DFT results

| formula | space group | system | method | remark | result | expt. |
|---|---|---|---|---|---|---|
| CaPd2As2 | - | (100) surface slab, approximately 9 Å thick, indexed in the unit cell of the ordered structure | PBEsol | - | work function 4.19 eV | - |
| anatase-type ZrO2(110) | I4_1/amd, No. 141 | 7.1 Å slab | HSE06 | - | electron affinity 2.17 eV | ZrO2 (phase not stated): electron affinity 2.07 eV |
| Si3C(11-20) | P3m1, No. 156 | 6.7 Å slab | r2SCAN | - | ionization potential 4.85 eV | - |
| CuBr2 | - | neutral Br vacancy in a sheet, 36-atom cell | r2SCAN | doubtful: the cells may be in different spin or electronic states, so their differences needn't come from the stated change | work function 6.18 eV | - |
| TiTaSi4 | Amm2, No. 38 | neutral titanium vacancy (VTi), 30-site supercell, all Δμ = 0 relative to the elemental phases | rev-vdW-DF2 | doubtful: it includes the strain energy of another functional's geometry | formation energy 1.90 eV | - |
| PdSeS(010) | Pca2_1, No. 29 | 5.7 Å slab | PBEsol | - | electron affinity 4.46 eV | - |
| SnGe2SiO8 | P-1, No. 2 | - | SevenNet-l3i5+D3(BJ) (machine-learned potential) | - | volume 9.8 Å³/atom | - |
| YSc2N3 | C2/m | neutral Li interstitial, 24-atom cell, from the pure elements | PET-OMat-S (machine-learned potential) | - | formation energy 2.45 eV | - |
| CdSb-type ZnAs | - | - | LDA | - | calculated widest gap near the Fermi level 0.386 eV; calculated gap between filled and empty levels 0.386 eV | band gap 0.9 eV (diffuse reflectance) |
| PbSnSSe(11-20) | R3m, No. 160 | 10.5 Å slab | HSE06 | - | calculated smallest direct gap 1.090 eV | - |
| Co3Au | Pm-3m | neutral Au vacancy, 32-atom cell | PBEsol | doubtful | net spin moment of the cell 43.12 μB | - |
| SrMgO4 | P2_1/c, No. 14 | - | PBEsol | - | hole mass (harmonic mean over directions) 2.541 m_e; shear modulus (Hill average) 48.39 GPa; Young's modulus (Hill average) 125.7 GPa; highest zone-centre vibration of the computed cell 915.5 cm⁻¹; Poisson's ratio (Hill average) 0.299; longitudinal speed of sound in a polycrystal 6.414 km/s | - |
| SnSi2O6 | C2, No. 5 | - | rigid-ion Morse (force field) | doubtful: it relaxed to a cell whose proportions differ from the given one's by over 8% | volume 14.8 Å³/atom | - |
| W2Se3Te | P3m1, No. 156 | neutral selenium vacancy (VSe) (site 2 of 3), 24-site supercell, all Δμ = 0 relative to the elemental phases | PET-OMAD-S (machine-learned potential) | doubtful: it includes the strain energy of another functional's geometry | formation energy 3.29 eV | - |
| Ba2BiPbO6 | C2/m, No. 12 | - | PBE | - | density of states within about 0.4 eV of the Fermi level 0.108 states/eV per atom; energy of mixing from BaBiO3 and BaPbO3 in the C2/m structure -6.782 meV/atom | - |
| Ti2NbMoN4 | P-3m1 | neutral N vacancy (next to 3 Nb and 3 Ti), 32-atom cell | r2SCAN | - | density of states within about 0.4 eV of the Fermi level 0.565 states/eV per atom | - |
| Ni2ZrTiO6 | R3, No. 146 | antimony-on-nickel substitution (SbNi) (site 1 of 2), 1 of 8 replaced | PBE | - | substitution energy 0.59 eV | - |
| Rb4Ca3CdCl12 | Im-3m | - | LDA | - | volume 27.9 Å³/atom | - |
| MgCdZn2O4 | Amm2 | - | PBEsol | - | bulk modulus 113 GPa | - |
| Co3Fe2Pt | Pmm2 | - | r2SCAN | - | density of states within about 0.4 eV of the Fermi level 0.814 states/eV per atom; spin polarisation near the Fermi level -67.30 %; largest spin moment on one atom 3.004 μB | - |
| CuNi5O8 | F-43m, No. 216 | - | SevenNet-0 (machine-learned potential) | - | volume 10.2 Å³/atom | - |
| Ni2AlBi | Pmn21 | (100) surface, 7.9 Å film | LDA | - | surface energy 1.35 J/m2 | - |
| LiAg2Cd | P4/mmm, No. 123 | - | PBE+D3(BJ) | doubtful: it includes the strain energy of another functional's geometry | formation energy -0.17 eV/atom | - |
| ε-Cu3Sn(100) | Pmmn, No. 59 | 8.5 Å slab | LDA | - | density of states within about 0.2 eV of the Fermi level 0.263 states/eV per atom | - |